Simulation summary

Calculations on cubic tellurium (space group Pm3̄m) with LDA yield an average volume per atom of 30.9 Å³ per atom. Experiment gives Te (P3121) a volume of 34.00 Å³/atom (diffraction).
With r2SCAN, we obtain for MgNi2O3 (space group Immm) a maximum site-projected spin moment of 1.610 Bohr magnetons.
Calculations on 2H-MoTe2 (space group P63/mmc) with rev-vdW-DF2 (remark: without LO-TO splitting) yield a highest Γ-point phonon frequency of 285 cm^-1. Measurements on it find a highest zone-centre phonon of 290 cm⁻¹ (micro-Raman).
Calculations on orthorhombic titania (space group Pca2₁) (in the unit cell of HfO₂) with LDA yield a calculated minimum direct band gap of 1.916 eV. In the lab, unstrained TiO2 (anatase, I41/amd) shows a smallest direct gap of 3.98 eV (experiment quoted from earlier work).